Calculated properties

Experimentally, unstrained SiC (6-layer polytype, P63mc) has a volume of 10.36 Å³/atom (diffraction). We ran DFT-PBE on moissanite-6H (silicon carbide) (uniaxial strain ε = -0.5% along [11$\bar{2}$0]) and found that its volume is 10 Å³/atom.

In experiments on KCrF3 (I4/mcm) at ambient pressure, the volume is 14.69 Å³/atom (diffraction). When cubic perovskite potassium chromium trifluoride (6 GPa) is calculated with DFT-PBEsol, the volume is 13 Å³/atom.

When ordered Si$_{0.125}$Ge$_{0.875}$ (Pmm2, no. 25) is calculated with DFT (LDA), the volume is 22 Å³/atom.

When W$_3$Ta (P2/m, no. 10) is calculated with DFT-PBE, the volume is 17 Å³/atom.

When NbWMo$_2$ (Cmm2, no. 35) is calculated with DFT-PBE, the volume is 16 Å³/atom.

When Hf$_2$CSi (R$\bar{3}$m, no. 166) is calculated with DFT-PBE, the volume is 16 Å³/atom.

When YInAl$_2$O$_6$ (Cm, no. 8) is calculated with MACE-MPA-0+D3(BJ) (machine-learned potential), the volume is 12 Å³/atom.

We ran rVV10 on Cu3Au-type Ni$_3$Pt and found that its volume is 13 Å³/atom.

When ZnSnO2 (P4mm) (at 2 GPa) is calculated with PET-OMat-S+D3(BJ) (machine-learned potential), the volume is 15 Å³/atom.

We ran SevenNet-0 (machine-learned potential) on AgSbZr$_2$O$_6$ (P4/mmm, no. 123) and found that its volume is 14 Å³/atom.

When Sc3Zn2CdGa3O12 (Cm) (-2% uniaxial strain along [010]) is calculated with PET-OMAD-S (machine-learned potential), the volume is 11 Å³/atom.

We ran rev-vdW-DF2 on ordered Sn$_{0.625}$Ge$_{0.375}$O (Cm, no. 8) and found that its volume is 17 Å³/atom.

When RuWO$_5$ (I4mm, no. 107) (1.5 GPa) is calculated with DFT-PBEsol, the volume is 17 Å³/atom.

We ran DFT (r2SCAN) on scandium tantalate (ScTaO$_4$) (I$\bar{4}$m2, no. 119) and found that its volume is 13 Å³/atom.

When ordered Sn$_{0.25}$Si$_{0.25}$Ge$_{0.5}$ (Pm, no. 6) (uniaxial strain ε = +2% along [001]) is calculated with DFT-PBEsol, the volume is 25 Å³/atom.

We ran DFT-PBE on ordered Sn$_{0.5}$Ge$_{0.5}$ (Fm$\bar{3}$m, no. 225) and found that its volume is 24 Å³/atom.

When Ca$_6$BiSiN$_2$ (Fm$\bar{3}$m, no. 225) is calculated with DFT (LDA), the volume is 21 Å³/atom.

When CuBiOTe (P4/nmm, no. 129) ((100) plane strained biaxially by +1%) is calculated with PET-OMat-S (machine-learned potential), the volume is 20 Å³/atom.

We ran DFT (LDA) on 1T-hafnium diselenide (P$\bar{3}$m1, no. 164) and found that its volume is 23 Å³/atom.

We ran PBE+U on CoZnFe$_4$O$_8$ (F$\bar{4}$3m, no. 216) and found that its volume is 11 Å³/atom.

We ran DFT-PBE on Ni$_3$SO$_6$ (R3, no. 146) (spin-unpolarized) and found that its volume is 11 Å³/atom.

Experimentally, LaS (Fm-3m) has a volume of 24.24 Å³/atom (diffraction). We ran DFT-PBEsol on rock-salt lanthanum monosulfide (Fm$\bar{3}$m, no. 225) and found that its volume is 24 Å³/atom.

Measurements on LaScO3 (Pnma) at ambient pressure find a volume of 13.31 Å³/atom (diffraction). We ran DFT-PBEsol on LaScO3 (I4/mcm) (at 10 GPa) and found that its volume is 12 Å³/atom.

When CaTiCl$_5$ (C2/c, no. 15) (uniaxial strain ε = +1.5% along [001]) is calculated with DFT-PBEsol, the volume is 26 Å³/atom.